Calculated properties

Crystal & Space group & System & Theory & Result & expt. \\
\hline
Al4PbBaTe8 & P422 & -3% isotropic strain within the (001) plane & PBE & strain perpendicular to the (001) plane 1.323 % & - \\
rock-salt CdS & Fm-3m & +4.5% biaxial strain in the (001) plane & r2SCAN & V/N 22 Å³/atom & unstrained CdS (F-43m): volume 24.81 Å³/atom (diffraction) \\
Ni2PtAl9 & P4/mmm & - & PET-OMat-S (machine-learned potential) & ΔHf -0.3 eV per atom & - \\
TiHfSr2O6 & Pmm2 & uniaxial strain ε = +0.75% along [100] & PBEsol & total energy per atom referenced to zero strain 0.579 meV per atom; applied uniaxial stress (σ > 0 for tension) 2.098 GPa & - \\
siderite (FeCO3) & - & -0.8% isotropic strain within the (0001) plane & LAK & net spin moment 0.8 μB per atom & - \\
GeBiSb3Te7 & P3m1 & +0.5% isotropic strain within the (0001) plane & rev-vdW-DF2 & computed bandgap energy 0.2 eV & - \\
Ga3AlN4 & P-43m & +0.8% biaxial strain in the (001) plane & PET-MAD-S 1.6+D3(BJ) (machine-learned potential) & total energy per atom referenced to zero strain 1.235 meV per atom; mean in-plane stress σ∥ (positive = tensile) 2.186 GPa & - \\
Ta3Si4As2 & C222 & - & r2SCAN & density of states N(E) averaged over approximately EF ± 0.2 eV 0.329 states/eV per atom & - \\
NbNO & I4_1md & -1.5% isotropic strain within the (001) plane & HSE06@PBE & computed min. direct gap 2.875 eV & NbNO (P21/c): optical gap 2.1 eV (at an unstated temperature, on a film) \\
Fe2PtPd & Pmmm & on the lattice of Fe2PtNi & PBE & density of states N(E) averaged over approximately EF ± 0.2 eV 0.593 states/eV per atom; average Fermi velocity 4.720 10⁵ m/s; near-EF spin polarization -30.44 %; highest spin moment of any atom 2.753 μ_B & - \\
NbBa2CeO6 & P4/mmm & - & SevenNet-l3i5 (machine-learned potential) & GH 58.79 GPa; modulus of elasticity (Hill average) 152.2 GPa; elastic stiffness constant C11 235.0 GPa; elastic stiffness constant C12 71.94 GPa; elastic stiffness constant C13 66.58 GPa; elastic stiffness constant C33 229.7 GPa & - \\
HfSnGe2O8 & I-4 & - & HSE06@PBE & computed min. direct gap 4.208 eV & - \\